First-principles data

Formula & Symmetry & Case & Method & Remark & Result & lab value \\
\hline
hexagonal barium nickel germanide BaNi$_2$Ge & #194 & - & PET-OMat-S (machine-learned potential) & without LO-TO splitting & highest-frequency Γ mode without LO–TO splitting 243 cm-1 & - \\
tetragonal intermetallic HfNb$_2$Al$_2$ & #127 & point defect Hg$_{Al}$, sublattice concentration 1/12 & DFT (r2SCAN) & - & unit cell dimension a 7.211 Å; c 3.467 Å; average distance from the dopant site to its 9 nearest neighbors 2.820 Å; lattice volume change on a per-atom basis 1.069 % & - \\
monoclinic lanthanum gold bromide La$_4$AuBr$_5$ & #12 & (010) facet, film thickness 6.1 Å & vdW-DF2 & - & E$_{vac}$ − E$_F$ 2.87 eV & - \\
fergusonite YNbO$_4$ & - & point defect Si$_{Nb}$, sublattice concentration 1/4 & DD-r2SCANH & - & calculated widest DOS gap near the Fermi level E$_F$ 4.857 eV; calculated electronic gap between occupied and empty levels 0.184 eV; net magnetic moment of the simulation cell (spin only) 1 Bohr magnetons; largest single-site spin moment (m$_{max}$) 0.233 Bohr magnetons & undoped YNbO4 (C2/c): band gap 4.1 eV (powder, absorption edge and luminescence excitation) \\
monoclinic intermetallic Ca$_2$Pt$_2$In & #15 & (100) facet, film thickness 14.5 Å & DFT-PBEsol & - & surface energy σ 1.12 J m-2 & - \\
Y6RuRh5 & Cmmm & - & DFT (r2SCAN) & - & formation energy from the elements -0.81 eV per atom & - \\
tetragonal intermetallic NiIn$_5$ & #140 & point defect Ge$_{In}$ (10-fold site), sublattice concentration 1/20 & DFT (r2SCAN) & - & energy of substitution 0.49 eV & - \\
orthorhombic titanium arsenide Ti$_2$As & #62 & (001) facet, film thickness 4.1 Å & DFT (r2SCAN) & - & surface energy σ 1.91 J m-2 & - \\
tetragonal intermetallic TaMn$_5$Al$_4$ & #123 & (101) facet, film thickness 11.7 Å & DFT (r2SCAN) & - & electronic density of states near the Fermi level (within about 0.2 eV) 0.533 states/eV per atom; spin polarization ratio near the Fermi energy -14.68 %; largest single-site spin moment (m$_{max}$) 4.076 Bohr magnetons & - \\
orthorhombic calcium vanadium nitride Ca$_2$VN$_3$ & #36 & neutral point defect N$_{i}$, relative to the pure elements, supercell of 36 atoms & hybrid DFT (HSE06) & - & formation enthalpy 1.86 eV & - \\
hexagonal intermetallic AuAg$_5$ & #189 & (10$\bar{1}$0) facet, film thickness 4.3 Å & DFT-PBEsol & - & surface energy σ 1.16 J m-2 & - \\
CrRu3 & Pmmn & (001) surface, 4.6 Å film & DFT-PBEsol & - & E$_{vac}$ − E$_F$ 4.94 eV & - \\
rhombohedral lithium uranium oxide Li$_6$UO$_6$ & #166 & point defect F$_{O}$, sublattice concentration 1/24 & DFT-PBEsol & - & net magnetic moment of the simulation cell (spin only) 1 Bohr magnetons; largest single-site spin moment (m$_{max}$) 0.534 Bohr magnetons & - \\
rhombohedral intermetallic Sc$_4$Au$_2$CuGa & #166 & (11$\bar{2}$0) facet, film thickness 4.7 Å & DFT (r2SCAN) & - & mean NN distance 2.698 Å; z$_{max}$ − z$_{min}$ of the slab's atomic positions 2.664 Å; shortest nearest-neighbor distance 2.620 Å & - \\
monoclinic intermetallic Mg$_2$Au$_3$Ag$_2$Hg$_2$ & #8 & - & WC & doubtful: it includes the strain energy of another functional's geometry & excess enthalpy over a mechanical mixture of C2/m Mg$_2$Au$_3$Ag$_4$ and C2/m Mg$_2$Au$_3$Hg$_4$ -63.83 meV atom⁻¹ & - \\
trigonal intermetallic TiNiAl$_2$ & #156 & - & PET-OMat-S (machine-learned potential) & - & lowest zone-centre optic mode frequency (negative when imaginary) 101.5 cm-1 & - \\
monoclinic indium gallium nitride InGa$_4$N$_5$ & #8 & neutral point defect v$_{Ga}$ (site 3 of 4), 30-atom supercell & DFT (r2SCAN) & - & average outward relaxation of the first-neighbor shell around the defect 0.227 Å; maximum host-atom displacement 0.250 Å & - \\
YGa3Al2 & P-3m1 & (10-10) surface, 15.7 Å film & MACE-MPA-0 (machine-learned potential) & - & surface energy σ 0.86 J m-2 & - \\
tetragonal barium lanthanum titanium oxide Ba$_2$LaTi$_2$O$_7$ & #139 & neutral point defect v$_{O}$ (site 2 of 3), 24-atom supercell & DFT (r2SCAN) & - & average outward relaxation of the first-neighbor shell around the defect 0.087 Å; maximum host-atom displacement 0.087 Å & - \\
InSiO3 & P-31m & - & DFT (r2SCAN) & - & conduction-band effective mass 0.37 m_e & - \\
tetragonal intermetallic Pt$_3$CuAl$_2$ & #123 & point defect Ag$_{Cu}$, sublattice concentration 1/4 & BEEF-vdW & - & electronic density of states near the Fermi level (within about 0.4 eV) 0.313 states/eV per atom & - \\
tetragonal barium cobalt zinc nitride Ba$_2$CoZnN & #123 & point defect Al$_{Zn}$, sublattice concentration 1/6 & hybrid DFT (HSE06) & - & electronic density of states near the Fermi level (within about 0.4 eV) 0.485 states/eV per atom & - \\
tetragonal strontium lutetium oxide SrLu$_2$O$_4$ & #141 & point defect N$_{O}$, sublattice concentration 1/16 & DFT-PBEsol & - & net magnetic moment of the simulation cell (spin only) 0.999 Bohr magnetons; largest single-site spin moment (m$_{max}$) 0.479 Bohr magnetons & - \\
orthorhombic InAl$_3$As$_2$Sb$_2$ & #35 & - & hybrid DFT (HSE06) & - & calculated widest DOS gap near the Fermi level E$_F$ 1.148 eV; calculated electronic gap between occupied and empty levels 1.148 eV & - \\
AgGaP2Se6 & P-31c & - & HSE12 & - & calculated direct band gap 1.889 eV & AgGaP2Se6 (α, orthorhombic, Pbca): band gap 2.6 eV \\
tetragonal magnesium gallium selenide MgGa$_2$Se$_4$ & #111 & - & DFT (r2SCAN) & - & volume 25.4 Å³ per atom & - \\
monoclinic barium carbide BaC$_2$ & #15 & - & hybrid DFT (HSE06) & - & calculated direct band gap 3.358 eV & - \\
monoclinic Cd$_3$S$_2$Te & #8 & - & AM05 & - & calculated widest DOS gap near the Fermi level E$_F$ 0.632 eV; calculated electronic gap between occupied and empty levels 0.632 eV & - \\
KSrBi & - & (10-10) film, about 10 Å thick, with P for the outermost Bi & DFT (r2SCAN) & - & E$_{vac}$ − E$_F$ 3.11 eV & - \\
MgTi2Ga2 & P4/mbm & (100) surface, 10.4 Å film & r2SCAN+rVV10 & doubtful: it includes the strain energy of another functional's geometry & surface energy σ 2.10 J m-2 & - \\
rhombohedral intermetallic Mg$_2$LaZn$_2$Sn$_2$ & #166 & (11$\bar{2}$0) facet, film thickness 7.0 Å & hybrid DFT (HSE06) & - & E$_{vac}$ − E$_F$ 3.71 eV & - \\
monoclinic VSn$_3$S$_6$Se$_2$ & #8 & neutral point defect Se$_{Sn}$ (next to 4 S and 2 Se), 24-atom supercell & DFT (LDA) & - & net magnetic moment of the simulation cell (spin only) 1.975 Bohr magnetons; largest single-site spin moment (m$_{max}$) 1.546 Bohr magnetons & - \\